* orthorhombic Cr2VO3(OH)3 (No. 31): r2SCAN+U+rVV10 net magnetic moment μ 0.00 μB per atom
* rhombohedral K4BeTe3O12 (No. 166): r2SCAN ρ_calc 4.47 g/cm³, E_coh per atom 3.86 eV atom⁻¹
* rhombohedral NaMoO2 (No. 166): r2SCAN atomic volume 10.5 A^3/atom
* rhombohedral Sm2Rh17 (No. 166): PBE bulk modulus K 197 GPa
* antifluorite Li2Te: DD-r2SCANH with spin-orbit coupling calculated energy band gap 3.67 eV
* LiBe2FeO4 (I212121): r2SCAN+U largest atomic magnetic moment 3.74 Bohr magnetons, magnetic polarization J 0.00 T, FM stabilisation energy against the most favourable competing order -11 meV per magnetic atom
* hexagonal EuHg3 (No. 194): r2SCAN ρ_calc 12.07 g/cm³, E_coh per atom 1.37 eV atom⁻¹, density of states at the Fermi level 0.58 per eV per atom
* Cd3In2S6 (P3m1): r2SCAN+rVV10 net magnetic moment μ 0.00 μB per atom
* tetragonal CsGaF4 (No. 123): PBE0 calculated energy band gap 8.53 eV
* orthorhombic MnCrO4 (No. 74): r2SCAN+U ρ_calc 4.22 g/cm³, formation energy with respect to competing phases 170 meV/atom, density of states at the Fermi level 0.16 per eV per atom
* hexagonal HfWN2 (No. 194): r2SCAN atomic volume 10.8 A^3/atom
* tetragonal Li2RhAs (No. 129): r2SCAN (remark: the magnetic order is undecided) largest atomic magnetic moment 0.44 Bohr magnetons, magnetic polarization J 0.00 T, magnitude of the spin polarization at the Fermi level 0.0 %, FM stabilisation energy against the most favourable competing order -4 meV per magnetic atom
* tetragonal Pb2Fe2O5 (No. 119): PBE+U net magnetic moment μ 0.00 μB per atom
* orthorhombic Tl3ZnBr5 (No. 62): HSE06 calculated min. direct gap 4.11 eV
* orthorhombic TlCuThSe3 (No. 63): HSE06 calculated min. direct gap 2.51 eV
* orthorhombic HgO: r2SCAN r2SCAN electronic dielectric constant 5.56
* tetragonal SrFeSi (No. 129): r2SCAN+rVV10 atomic volume 21.5 A^3/atom
* rhombohedral NiSi(BO3)2 (No. 148): r2SCAN+U bulk modulus K 206 GPa
* tetragonal TiBeP (No. 129): r2SCAN formation energy from the elements -0.69 eV atom⁻¹
* orthorhombic Ni2RhB (No. 63): r2SCAN ρ_calc 9.54 g/cm³, formation energy with respect to competing phases 16 meV/atom, E_coh per atom 5.46 eV atom⁻¹, density of states at the Fermi level 0.84 per eV per atom
* rhombohedral BeCN2 (No. 160): r2SCAN r2SCAN electronic dielectric constant 3.50
* hexagonal La5Bi3Br (No. 193): PBE net magnetic moment μ 0.00 μB per atom
* monoclinic TlAgSe (No. 11): optB86b-vdW atomic volume 26.1 A^3/atom [measured: TlAgSe (Pnma): volume = 25.11 Å³/atom (diffraction)]
* MnO (I-4m2): PBE+U net magnetic moment μ 0.00 μB per atom